Simulation summary

| compound | symmetry | theory | K_0 [GPa] | experiment |
|---|---|---|---|---|
| tetragonal AuBaTl₃ | #107 | r2SCAN meta-GGA | 39 | - |
| tetragonal CeCoSi | #129 | r2SCAN meta-GGA | 72 | - |
| monoclinic MnO₁₁P₄ | #14 | r2SCAN+U | 37 | - |
| Zr8N7 | C2/m | r2SCAN meta-GGA | 237 | - |
| monoclinic I₂LiNaNi₂O₁₂ | #3 | r2SCAN+U+rVV10 | 80 | - |
| monoclinic Mg₂Rb₂S₃ | #12 | r2SCAN meta-GGA | 29 | - |
| orthorhombic RuTh₃ | #62 | r2SCAN meta-GGA | 65 | - |
| orthorhombic AlMn₅Rh₆ | #65 | r2SCAN meta-GGA | 182 | - |
| hexagonal Eu₂Sn₃Zn | #194 | r2SCAN meta-GGA | 43 | - |
| NiWO4 | P2/c | r2SCAN+rVV10 | 182 | bulk modulus = 137 GPa (monoclinic wolframite, powder, high-pressure synchrotron XRD) |
| Mn2Cr3O12 | P21/c | r2SCAN+U | 31 | - |
| ZnBe2S3 | Cc | r2SCAN meta-GGA | 90 | - |
| monoclinic Mg₂O₈Ru₃ | #12 | r2SCAN+U | 137 | - |
| trigonal NO₂Zr₆ | #162 | r2SCAN meta-GGA | 172 | - |
| hexagonal Al₄C₄Si | #185 | r2SCAN meta-GGA | 181 | Al4C4Si (P63mc): bulk modulus = 182 GPa (powder, 295 K, energy-dispersive synchrotron X-ray diffraction to 6 GPa) |
| orthorhombic Al₄Tm₃ | #71 | r2SCAN meta-GGA | 75 | - |
| monoclinic BiGe₁₆Hf₁₅ | #8 | r2SCAN meta-GGA | 127 | - |
| hexagonal Ba₃C₃CoN₃ | #176 | r2SCAN+rVV10 | 58 | - |
| orthorhombic Ga₂LuMg₄ | #65 | r2SCAN meta-GGA | 55 | - |
| tetragonal CaCuF₄ | #140 | r2SCAN+U+rVV10 | 92 | - |
| sulvanite Cu₃NbS₄ | #215 | r2SCAN meta-GGA | 43 | - |
| Ca3AlO | Pm-3m | r2SCAN meta-GGA | 55 | - |
| cubic Bi₆Ca₄Rh₇ | #229 | r2SCAN meta-GGA | 97 | - |
| orthorhombic Cd₄HgSSe₄ | #44 | r2SCAN+rVV10 | 55 | - |